Calculated properties

| Compound | Symmetry | Case | Method | Remark | Result | measured |
|---|---|---|---|---|---|---|
| monoclinic Ba2LuInAu2Te6 | #12 | - | HSE06 | - | calculated smallest direct gap 0.415 eV | - |
| ZnAl2Se2S2 | P-4 | - | HSE06 | - | formation energy -1.06 eV per atom | - |
| cubic Pb2FeNbO6 | #225 | [110] axis strained uniaxially by +2.4% | HSE06 | not the ground state | largest spin moment on one atom 4.244 μB; energy relative to the unstrained cell 4.661 meV/atom; uniaxial stress, positive in tension 5.061 GPa | unstrained PbFe0.5Nb0.5O3 (alloy, rhombohedral perovskite, R3): ordered moment = 2.55 μB (polycrystal, for Fe, 4.2 K, neutron diffraction) |
| cubic SrCu3O4 | #223 | - | PBEsol | - | density of states within about 0.4 eV of the Fermi level 0.419 states/eV per atom | - |
| tetragonal Cs2PbF2Br4 | #139 | - | PBEsol+D3 | - | volume 31.9 Å³ per atom | - |
| hexagonal Mn3Ge | P63/mmc | +0.75% uniaxial strain along [0001] | MS-PBEl | - | net magnetic moment 2.47 μB per atom | unstrained Mn3Ge (D0_22, I4/mmm): saturation moment per atom = 0.23 μB (298 K, composition Mn3.4Ge) |
| orthorhombic BaCaPb | #62 | at 4 gigapascals | PET-OMat-S (machine-learned potential) | - | volume 34.9 Å³ per atom | - |
| double perovskite Ca2MnWO6 | - | - | AK13 | - | largest spin moment on one atom 4.529 μB | ordered moment = 4.91 μB (for Mn, 1.9 K, neutron powder diffraction) |
| triclinic Na2AlGaSSe3 | #1 | lattice parameters set to Cu2AlGaSSe3 values | HSE06 | - | mean electron effective mass 0.27 electron masses | - |
| hexagonal CaF2 | #194 | at 8 gigapascals | HSE06 | - | calculated smallest direct gap 8.649 eV | CaF2 (Fm-3m) at ambient pressure: smallest direct gap = 12.1 eV (far-UV reflectance) |
| Sn4ZnSeTe4 | R3m | on the lattice of Pb4ZnSeTe4 | PBEsol | - | mean distance to the nearest neighbour 2.944 Å; mean distance from the Sn site to its 6 nearest neighbours 3.175 Å | - |
| triclinic C18H10O4 | #2 | - | HISS | - | calculated smallest direct gap 2.421 eV | - |